Within r2SCAN, Na₂AgCl₃ in No. 139 is found to have a ΔH_f of -1.6 eV atom⁻¹.
TmP5 in P21/m was studied in r2SCAN, where its ΔH_f equals -0.6 eV atom⁻¹.
monoclinic CuF₂ was studied in r²SCAN+rVV10, where its maximum atomic magnetic moment μ_max equals 0.74 μB, its μ_0M_s equals 0.00 T and its min(E_non-FM) − E_FM equals -25 meV per magnetic atom. When it is measured, the ordered moment is 0.75 μB (for Cu, at 1.9 K, by neutron diffraction, on a powder).
InRhI₆ in No. 148 was studied in HSE06, where its calculated smallest direct gap equals 1.27 eV.
Within r2SCAN, BaAu₂ in No. 191 is found to have a magnetic moment per atom of 0.0 μB/atom.
Within PBE, ZrTa₂Si in No. 123 (spin-restricted) is found to have a crystal density of 10.84 g cm⁻³, an energy of cohesion of 7.25 eV atom⁻¹ and a total DOS at the Fermi energy of 0.73 per eV per atom.
Within PBE, Cs3MnO4 in I-42m is found to have a ΔH_f of -1.6 eV atom⁻¹.
Within HSE06, MnCl₂ in No. 58 is found to have a calculated smallest direct gap of 4.84 eV and a crystal density of 3.05 g cm⁻³. In the lab, MnCl2 (scacchite, R-3m) shows a density of 2.977 g/cm³ (298 K, specific gravity).
Li₂NiN in No. 123 was studied in r2SCAN, where its ΔH_f equals -0.4 eV atom⁻¹.
Rb2MnCl5 in P4/mmm was studied in PBE+U, where its high-frequency relative permittivity equals 2.93, its lowest optical phonon frequency at Γ equals 38 cm^-1 and its maximum phonon frequency ω_max at Γ (with NAC) equals 328 cm^-1.
Within r2SCAN, ScTiBeSi₂ in No. 127 is found to have a V/N of 15 Å3/atom.
Within r²SCAN+rVV10, CsPt in P63/mmc is found to have a K_0 of 34 GPa.
Within r2SCAN, KGd₅S₆ in No. 12 is found to have a modulus of rigidity of 49 GPa and a Young's modulus of 122 GPa.
KAs2Te in C2/c was studied in HSE06, where its calculated VBM–CBM gap equals 1.5 eV.
Within r2SCAN, Ag3Co2F10 in P-1 is found to have a V/N of 14 Å3/atom.
Ti5Mo5Ge2B4 in Cm was studied in PBE, where its ΔH_f equals -0.6 eV atom⁻¹.
FeCo3 in Fm-3m (double counting: fixed, kelvin: 600) was studied in PBEsol+DMFT at 600 K with a fixed double counting, paramagnetic, where its DMFT gap in the paramagnetic phase equals 0.0 eV, its largest screened local moment along one axis from paramagnetic DMFT equals 2.3 μB and its largest instantaneous local magnetic moment along one axis from DMFT equals 2.63 μB.
Cs2ZnHfTe4 in I-42m was studied in PBE, where its V/N equals 40 Å3/atom.
Within r²SCAN+U, MnCrO4 in I41md is found to have a V/N of 9 Å3/atom. Experiment gives MnCrO4 (Cmcm) a volume of 12.84 Å³/atom (298 K, diffraction).
Within r²SCAN+rVV10 with independent particles and G0W0's gap, where absorption reaches 1 per μm, Rb₂Se₃ in No. 36 (gap: G0W0, wavelength: 480, thickness: 500) (remark: by direct transitions alone, 0.09 eV above the indirect gap) is found to have an optical absorption edge taken at α = 1 μm⁻¹ of 2.26 eV.
Within HSE06, RbHgF₄ in No. 65 is found to have a calculated VBM–CBM gap of 2.2 eV.
Cs2K2Ti3F12 in R-3m was studied in r²SCAN+U (remark: the magnetic order is undecided), where its magnetic moment per atom equals 0.2 μB/atom.
Within r2SCAN, LaMnFeS₄ in No. 125 is found to have a ΔH_f of -1.4 eV atom⁻¹.
Within HSE06, cubic CaHfF₆ is found to have a calculated smallest direct gap of 9.50 eV, a crystal density of 3.55 g cm⁻³ and a signed distance to the hull of all other phases (positive above) of -43 meV/atom.